TbBS3 (Pna21): calculated and measured properties

Volume
- calculated, PBE: 19.51 Å³/atom
- calculated, r²SCAN: 19.28 Å³/atom
- lab: 19.09 Å³/atom (298 K, diffraction)